Crystal; Space group; System; Method; Remark; Calculated band gap [eV]; measured
D03-ordered triiron aluminide; -; under uniaxial strain of +0.75% in the [110] direction; HSE06; -; 0.00; unstrained Fe3Al (Fm-3m): band gap 0 eV (metallic, no gap)
tetragonal mercury(II) phosphide; P4_2/nmc, #137; -; PBEsol; -; 0.00; -
InGa7Se7S; P3m1; +2% biaxial strain in the (0001) plane; PBEsol+D3(BJ); -; 0.45; -
trigonal O3Sr2Y; P-3m1, #164; P-3m1 ordered phase, 17% dissimilar pairs; r2SCAN; -; 0.00; -
orthorhombic Mo3Ta3W2; Immm, #71; +2.4% strain along [010], no Poisson relaxation; PBEsol; -; 0.00; -
monoclinic Hg4Mg2SeTe5; Cm, #8; -; r2SCAN; doubtful; 0.36; -
trigonal Cd3SSnTe3; P3m1, #156; biaxial ε_∥ = -0.8%, (11-20) plane; BLYP+D3; -; 0.00; -
BaPb4S5; Immm; on the lattice of BaPb4Se5; WC; -; 1.17; -
hexagonal InLu3N2; P6_3/mmc, #194; -; optPBE-vdW; -; 0.00; -
TiPt2Al; P4/mmm; -3% biaxial strain in the (001) plane, other dimensions held; HSE06; -; 0.00; -
monoclinic NbTa2W8; C2/m, #12; under an applied pressure of 3 GPa; PBEsol; -; 0.00; -
rhombohedral Au2CuSn4; R-3m, #166; -; HSE06; -; 0.00; -
C10H14N4NiO10; P-1; at 6 GPa; PBEsol+DMFT; -; 2.13; -
triclinic C10H12N2O8S2; P-1, #2; under an applied pressure of 1.5 GPa; HSE06+D3(BJ); doubtful: the cell isn't fully relaxed; 5.05; -
SrRu2Ga5; Immm; +1.5% shear strain between [010] and [100]; HSE06; -; 0.00; -
monoclinic Mo3SSe7Ta; Pm, #6; -; r2SCAN-L; -; 0.00; -
monoclinic Co3Ge3PdSi; Cm, #8; biaxial ε_∥ = -2.4%, (100) plane; HSE06; -; 0.00; -
beta-indium monoselenide; -; under uniaxial strain of +1% in the [0001] direction; evGW@r2SCAN; -; 1.63; unstrained InSe (P63/mmc): band gap 1.34 eV (single crystal, 17 K, optical absorption edge)
wurtzite InP; P63mc; +2.25% shear strain between [0001] and [1-100]; vdW-DF-cx; -; 0.53; InP (P63mc): band gap 1.42 eV (nanostructure, 300 K, photoluminescence)
trigonal C5Si2Ta2Ti; P3m1, #156; P3m1 ordered phase, 40% dissimilar pairs; r2SCAN; -; 0.00; -
hexagonal Al3CoHf3Pt2; P-62m, #189; -; PBEsol+DMFT; -; 0.00; -
monoclinic Cd2O8Pb3; C2/m, #12; -; TPSS; -; 0.29; -
orthorhombic silver metasilicate; P2_12_12_1, #19; +1.5% biaxial strain in (001), no Poisson relaxation; B3LYP; -; 2.43; -
KS; P63/mmc; started as wurtzite; rSCAN; -; 0.00; -